optB88-vdW predicts that Nb8Re [I4/mmm] has a density of states within about 0.2 eV of the Fermi level of 1.133 states/eV per atom. HSE06 hybrid DFT gives intermetallic Co$_{2}$PtNi [Pmmm, #47] a density of states within about 0.2 eV of the Fermi level of 0.488 states/eV per atom, a spin polarisation near the Fermi level of -57.63 % and a largest spin moment on one atom of 2.236 μB. PBEsol+SOC gives intermetallic CoNi [Pm$\bar{3}$m, #221] a density of states within about 0.2 eV of the Fermi level of 1.780 states/eV per atom, a largest spin moment on one atom of 1.664 μB and a largest orbital moment on one atom, in size of 0.099 μB. Experiment gives CoNi (alloy, Fm-3m) an ordered moment of 1.8 μB (for Co, neutron diffuse scattering). GGA-PBEsol predicts that yttrium cobalt nickel silicide (Y$_{2}$CoNi$_{3}$Si$_{4}$) [P$\bar{4}$m2, #115] has a density of states within about 0.2 eV of the Fermi level of 0.524 states/eV per atom, a spin polarisation near the Fermi level of 3.80 % and a largest spin moment on one atom of 0.411 μB. rev-vdW-DF2 gives vanadium selenide (V$_{2}$Se) [P4/nmm, #129] (+0.8% uniaxial deformation along [001]) a density of states within about 0.2 eV of the Fermi level of 0.843 states/eV per atom, an energy relative to the unstrained cell of 0.242 meV/atom and a uniaxial stress, positive in tension of 0.537 GPa. r2SCAN+D3(BJ)-ATM predicts that Si$_{2}$C$_{3}$ [Imma, #74] (remark: doubtful: the k-mesh, or the interpolation on it, may be too coarse) has a density of states within about 0.2 eV of the Fermi level of 0.197 states/eV per atom. v2-sregTM gives uranium iridium germanide (UIr$_{2}$Ge$_{2}$) [I4/mmm, #139] (biaxial ε$_{∥}$ = +1%, (001) plane) (remark: not the ground state) a density of states within about 0.2 eV of the Fermi level of 1.022 states/eV per atom, a spin polarisation near the Fermi level of 55.97 % and a largest spin moment on one atom of 2.271 μB. r2SCAN meta-GGA predicts that intermetallic Ti$_{3}$NbMn$_{4}$ [Pmmm, #47] (+6.75% shear deformation between [010] and [100]) has a density of states within about 0.2 eV of the Fermi level of 0.954 states/eV per atom, an energy relative to the unstrained cell of 10.81 meV/atom and a shear stress of 3.930 GPa. r2SCAN meta-GGA predicts that intermetallic CuAl$_{3}$ [Pm$\bar{3}$m, #221] has a density of states within about 0.2 eV of the Fermi level of 0.358 states/eV per atom and a mean Fermi velocity of 12.41 10⁵ m/s. WC predicts that TiPtNi2Si4 [Pm] has a density of states within about 0.2 eV of the Fermi level of 0.580 states/eV per atom. DFT-LDA predicts that rutile MoO$_{2}$ [P4$_{2}$/mnm, #136] (remark: doubtful: the run may have ended in a false, metastable or unconverged electronic or spin state) has a density of states within about 0.2 eV of the Fermi level of 1.208 states/eV per atom. HSE06 hybrid DFT predicts that β′-TaRu has a density of states within about 0.2 eV of the Fermi level of 0.648 states/eV per atom and a mean Fermi velocity of 7.780 10⁵ m/s.